First-principles data

| formula | symmetry | system | functional | remark | highest zone-center phonon [cm-1] | experimental value |
|---|---|---|---|---|---|---|
| weberite-type TaLa3O7 | Cmcm | under uniaxial strain of -0.5% in the [100] direction | GGA-PBEsol | without LO-TO splitting | 839 | - |
| AlSc3Ru2 | P4/mmm | - | PET-OMat-S (machine-learned potential) | without LO-TO splitting | 306 | - |
| Ga5NP4 | R3m | - | GGA-PBEsol | without LO-TO splitting | 575 | - |
| CsHO | Cmc21 | +3% biaxial strain parallel to (001) | r²SCAN | without LO-TO splitting | 3649 | - |
| GaInS2Se | Cmc21 | under uniaxial strain of -0.75% in the [010] direction | r²SCAN+D3(BJ) | without LO-TO splitting | 387 | - |
| paramontroseite VO2 | Pnma | +2% biaxial strain in (001), no Poisson relaxation | r²SCAN | without LO-TO splitting | 595 | unstrained VO2 (low-temperature phase, P21/c): highest zone-centre phonon = 710 cm⁻¹ (infrared-active, E perpendicular to a_m, infrared spectroscopy) |
| ZrNbN2 | Pmma | - | GGA-PBEsol | without LO-TO splitting | 666 | - |
| PdRuTi4 | P4/mmm | -2% biaxial strain parallel to (001) | GGA-PBEsol | without LO-TO splitting | 330 | - |
| PdTiGe | P-62m | - | r²SCAN | without LO-TO splitting | 260 | - |
| RhScTe | F-43m | +2.25% biaxial strain parallel to (001) | PET-MAD-S 1.6+D3(BJ) (machine-learned potential) | without LO-TO splitting | 234 | - |
| SnNi2Sc2 | Cmmm | - | r²SCAN | without LO-TO splitting | 231 | - |
| Sn2CdBeSb4 | I-4 | - | GGA-PBEsol | without LO-TO splitting | 459 | - |
| FeBaO3 | Pm-3m | -0.75% biaxial strain parallel to (001) | HSE06 | without LO-TO splitting | 459 | - |
| Mo2LaSi2C | P4/mmm | - | HSE06 | without LO-TO splitting | 524 | - |
| VSb2 | I4/mcm | - | HSE06 | without LO-TO splitting | 263 | - |
| ordered Al2As0.5Sb0.5Bi | P2/m | P = 1.5 GPa | HSE06 | without LO-TO splitting | 285 | - |
| AuK2Br2Cl2 | Cmmm | - | GGA-PBEsol | without LO-TO splitting | 266 | - |
| CuAgLaCa | F-43m | - | PET-OMat-S (machine-learned potential) | without LO-TO splitting | 167 | - |
| PdNiTi4 | P4/mmm | - | HSE06 | without LO-TO splitting | 331 | - |
| MnLiCsTe2 | I-4m2 | +1.6% biaxial strain parallel to (001) | HSE06 | not the ground state; without LO-TO splitting | 295 | - |
| LiSe | Cmce | - | GGA-PBEsol | without LO-TO splitting | 302 | - |
| ScInO3 | R32 | - | PET-MAD-S 1.6+D3(BJ) (machine-learned potential) | without LO-TO splitting | 636 | - |
| Au3Hf2Mg | P4/mmm | P = 10 GPa | GGA-PBEsol | without LO-TO splitting | 284 | - |
| ordered In0.8Ga0.2As0.2Sb0.8 | R3m | - | GGA-PBEsol | without LO-TO splitting | 206 | - |
| ZnHgMgSe3 | P3m1 | -2% biaxial strain parallel to (11-20) | Hartree-Fock | without LO-TO splitting | 310 | - |
| Co3TaTi4 | P4/mmm | +1.6% [110] uniaxial strain, lateral dimensions fixed | r²SCAN | without LO-TO splitting | 317 | - |
| ordered AlAs0.5Sb0.5 | Pmn21 | - | GGA-PBEsol | without LO-TO splitting | 352 | - |
| ordered CdGeAs0.5P1.5 | C2 | under uniaxial strain of +1% in the [100] direction | r²SCAN | without LO-TO splitting | 370 | - |
| K2SCl4 | I4/mmm | - | r²SCAN | without LO-TO splitting | 260 | - |
| ordered Hg0.4Cd0.6S0.8Se0.2 | R3m | +2% biaxial strain parallel to (0001) | Stillinger-Weber (force field) | without LO-TO splitting | 365 | - |
| AlB2 | P6/mmm | - | LDA | without LO-TO splitting | 1006 | highest zone-centre phonon = 980 cm⁻¹ (hexagonal AlB2-type, Raman scattering) |
| Ni3Rh5Ir | P31m | lattice fixed to that of Co5IrNi3 | r²SCAN | without LO-TO splitting | 343 | - |